Computed values

We ran DFT (PBEsol) on Zn3MgO4 [Amm2, No. 38] (-2.4% equibiaxial strain in (010)) and found that its volume per atom is 12 Å3/atom.
We ran DFT (PBEsol) on phenacite-type Ge3N4 (-1.2% equibiaxial strain in (0001)) and found that its volume per atom is 12 Å3/atom.
We ran DFT (PBEsol) on Ag3In3Bi2 [Pm] (at 1.5 GPa) and found that its volume per atom is 23 Å3/atom.
We ran PET-OMat-S (machine-learned potential) on Fe5B2Si [I4/mcm, No. 140] and found that its volume per atom is 10 Å3/atom.
When FeTiCaSrO6 [F-43m, No. 216] is calculated with DFT (PBE), the volume per atom is 11 Å3/atom.
We ran DFT (r2SCAN) on NaNbO3 [R3c] and found that its volume per atom is 12 Å3/atom. In the lab, it shows a volume of 11.93 Å³/atom (84 K, diffraction).
We ran DFT (PBE) on Pb3SSe2 [Immm] (+1.2% biaxial strain in the (001) plane) and found that its volume per atom is 30 Å3/atom.
We ran PBE+D3(BJ) on ScB7N8 [Cm, No. 8] and found that its volume per atom is 9 Å3/atom.
When Sn3NbO8 [R-3m, No. 166] (at a pressure of 2.5 GPa) is calculated with DFT (PBEsol), the volume per atom is 11 Å3/atom.
When AlB2P2As [Imm2] (-2% uniaxial strain along [010]) is calculated with DFT (PBEsol), the volume per atom is 15 Å3/atom.
We ran MACE-MPA-0 (machine-learned potential) on HfSnNO [R3m] and found that its volume per atom is 18 Å3/atom.
We ran DFT (PBE) on PtGe2 [Pnnm, No. 58] (+0.5% equibiaxial strain in (100)) and found that its volume per atom is 18 Å3/atom. Experimentally, unstrained PtGe2 (Pnnm) has a volume of 17.39 Å³/atom (diffraction).
We ran bond-order (force field) on ZnCd5Te6 [P3m1, No. 156] (+0.75% equibiaxial strain in (11-20)) and found that its volume per atom is 33 Å3/atom.
When NbAlPb2O6 [Amm2, No. 38] is calculated with DFT (PBEsol), the volume per atom is 12 Å3/atom.
When GaIn3SbAs3 [Pmm2, No. 25] is calculated with PET-OMat-S+D3(BJ) (machine-learned potential), the volume per atom is 29 Å3/atom.
When Zr2O3Se [Pmm2, No. 25] is calculated with DFT (PBE), the volume per atom is 18 Å3/atom.